DFT results

PdAg$_{2}$O$_{2}$ [Immm, #71], (010) biaxial strain, ε = +1% by DFT (PBEsol) => cell volume per atom 13 A^3/atom [observed: unstrained PdAg2O2 (Immm): volume 13.56 Å³/atom (diffraction)]
Al$_{3}$CoW$_{2}$ [R$\bar{3}$m, #166], (0001) biaxial strain, ε = -3% by r2SCAN meta-GGA => cell volume per atom 13 A^3/atom
Zn$_{2}$HgCdS$_{4}$ [Ama2, #40] by DFT (PBEsol) => cell volume per atom 22 A^3/atom
VYSe$_{4}$ [I4$_{1}$/a, #88] by DFT (PBEsol) => cell volume per atom 24 A^3/atom